DFT results

crystal & symmetry & system & functional & remark & result & observed \\
\hline
trigonal Hg$_{3}$STe$_{2}$ & P3m1, trigonal & - & DFT-PBE & - & cell volume per atom 33.4 A^3/atom & - \\
tetragonal ordered Sc$_{0.75}$In$_{0.25}$N & I4/mmm, tetragonal & neutral In$_{Sc}$ (site 1 of 2), cell size N$_{atoms}$ = 40 & DFT-r2SCAN & - & avg. 1NN radial relaxation around the defect (+ outward, − inward) 0.053 Å; displacement d$_{max}$ of the most displaced host atom 0.065 Å & - \\
cubic Ga$_{4}$N$_{3}$P & P-43m, cubic & - & DFT-r2SCAN & doubtful: it includes the strain energy of another functional's geometry & GaP–GaN mixing energy (F-43m endmembers as reference) 218.0 meV per atom & - \\
monoclinic ordered Hg$_{2}$Sn$_{0.5}$Ge$_{0.5}$Se$_{4}$ & C2, monoclinic & - & PET-OMAD-S (machine-learned potential) & - & arithmetic mean of the Voigt and Reuss shear moduli 16.75 GPa; Young's modulus (Voigt–Reuss–Hill average) 42.48 GPa; ω$_{max}$(Γ) of the simulation cell 266.8 cm^-1; Hg$_{2}$SnSe$_{4}$–Hg$_{2}$GeSe$_{4}$ mixing energy (I-4 endmembers as reference) 2.504 meV per atom; polycrystalline Poisson's ratio ν (Hill average) 0.268; polycrystalline longitudinal sound velocity 2.712 km/s & - \\
orthorhombic ordered Hf$_{1.5}$Zr$_{1.5}$AlN & Amm2, orthorhombic & - & PET-OMAD-S (machine-learned potential) & - & bulk elastic modulus 132 GPa & - \\
trigonal AsIn$_{3}$NP & P3m1, trigonal & - & DFT-PBE & - & density of states within about 0.4 eV of the Fermi energy 0.114 states/eV per atom & - \\
GaSc3N4 & Pm & - & DFT-PBE & - & crystallographic density D$_{x}$ 4.152 g/cc; average nearest-neighbour interatomic distance 2.077 Å; unit cell dimension a 4.536 Å; lattice parameter b 3.617 Å; c lattice constant 6.354 Å; angle β between the conventional lattice vectors a and c 90.02 ° & - \\
RuO2 & P42/mnm & - & DFT-PBEsol & - & cell volume per atom 10.3 A^3/atom & volume 10.46 Å³/atom (diffraction) \\
TiVNb2O8 & Immm & - & SevenNet-0 (machine-learned potential) & - & polycrystalline shear wave velocity 3.430 km/s; Debye temperature from elastic constants 505.4 K & - \\
tetragonal ThSbTe & P4/nmm & barium atom occupying a thorium lattice site, substituted fraction x = 1/8 & DFT-r2SCAN & doubtful & density of states within about 0.4 eV of the Fermi energy 0.334 states/eV per atom & - \\
rhombohedral ordered Hf$_{0.5}$Ti$_{0.5}$CoSb & R3m, rhombohedral & neutral Co$_{Hf}$, cell size N$_{atoms}$ = 24 & DFT-PBEsol & - & calculated energy separation between the highest filled and lowest empty states 0.000 eV & - \\
rhombohedral ordered AlP$_{0.5}$As$_{0.5}$ & R3m, rhombohedral & (11-20) surface, t$_{film}$ = 5.9 Å & PBE+D3 & - & ionization potential (IP) 5.36 eV & - \\
ordered SnTe$_{0.25}$S$_{0.25}$Se$_{0.5}$ & - & 2D sheet & DFT (LDA) & - & ionization potential (IP) 4.13 eV & - \\
monoclinic ordered In$_{0.6}$Al$_{0.4}$P & Cm, monoclinic & neutral O$_{i}$, cell size N$_{atoms}$ = 30 & HSE06@PBE & - & calculated largest energy gap near the Fermi level 1.938 eV; calculated energy separation between the highest filled and lowest empty states 1.938 eV & In0.6Al0.4P (alloy, P63mc): band gap 2.23 eV (nanostructure, 300 K, photoluminescence) \\
CuNi3Zn4 & I4/mmm & - & DFT-PBEsol & - & cell volume per atom 11.7 A^3/atom & - \\
monoclinic ordered In$_{0.8}$Al$_{0.2}$As & Cm, monoclinic & (010) surface, t$_{film}$ = 4.3 Å & DFT-HSE06 & - & electron affinity χ 3.31 eV & - \\
Ru4Te5Se3 & R3 & - & DFT-PBEsol & - & cell volume per atom 20.0 A^3/atom & - \\
monoclinic ordered Pt$_{2}$Ge$_{0.5}$Si$_{0.5}$ & C2/m, monoclinic & (100) surface, t$_{film}$ = 10.0 Å & DFT-PBEsol & - & WF 4.95 eV & - \\
InTe & R3m & sheet, 2 layers & PBE+D3(BJ) & - & electron affinity χ 4.08 eV & - \\
trigonal ordered Sn$_{0.125}$Ge$_{0.75}$Si$_{0.125}$ & P3m1, trigonal & - & DFT (LDA) & - & density of states within about 0.4 eV of the Fermi energy 0.074 states/eV per atom & - \\
trigonal S$_{6}$Sn$_{2}$Ti & P-3m1, trigonal & Ta$_{Ti}$, 1 of 4 replaced & LAK & - & largest local magnetic moment (spin contribution) 0.243 Bohr magnetons & - \\
GeSiO4 & Pc & (010) surface, 15.3 Å film & SevenNet-l3i5 (machine-learned potential) & - & E$_{surf}$ 1.60 J/m2 & - \\
thortveitite (Sc2Si2O7) & C2/m & (110) surface, 10.2 Å film & rigid-ion Morse (force field) & - & E$_{surf}$ 1.15 J/m2 & - \\
monoclinic silver(I) fluorosulfate (AgSO$_{3}$F) & C2/m, monoclinic & 2D sheet, 2-layer & SevenNet-l3i5+D3(BJ) (machine-learned potential) & - & cleaving energy 0.35 J/m2 & - \\
monoclinic S$_{2}$Se$_{2}$SnTi & P2/m, monoclinic & 2D sheet, 1L & PBE+D3(BJ) & - & WF 5.84 eV & - \\
cubic Hf$_{3}$N$_{4}$Nb & Pm-3m, cubic & - & SevenNet-l3i5 (machine-learned potential) & doubtful: the cell and its end members may not have kept one structure & HfN–NbN mixing energy (Fm-3m endmembers as reference) -21.80 meV per atom & - \\
trigonal AlCuNi & P3m1, trigonal & (11-20) surface, t$_{film}$ = 6.6 Å & DFT-PBE & - & density of states within about 0.2 eV of the Fermi energy 0.774 states/eV per atom & - \\
monoclinic Ag$_{3}$Cr$_{3}$SSe$_{2}$Te$_{3}$ & Cm, monoclinic & - & DFT (LDA) & - & cell volume per atom 20.9 A^3/atom & - \\
beta-Si3N4 & P63/m & (0001) surface, 7.3 Å film & DFT-PBEsol & - & electron affinity χ 3.94 eV & Si3N4 (amorphous): electron affinity 2.1 eV \\
gray selenium & - & - & PBE+D3 & - & calculated largest energy gap near the Fermi level 0.825 eV; calculated energy separation between the highest filled and lowest empty states 0.825 eV & band gap 1.8 eV (298 K) \\
rhombohedral ordered InP$_{0.5}$As$_{0.5}$ & R3m, rhombohedral & (11-20) surface, t$_{film}$ = 6.4 Å & DFT (LDA) & - & calculated energy gap 0.59 eV & - \\
monoclinic ordered Nb$_{0.5}$Ta$_{0.5}$VO$_{4}$ & Pm, monoclinic & - & DFT-PBEsol & - & density of states within about 0.4 eV of the Fermi energy 0.402 states/eV per atom; spin polarization near the Fermi level 72.08 %; largest local magnetic moment (spin contribution) 1.747 Bohr magnetons & - \\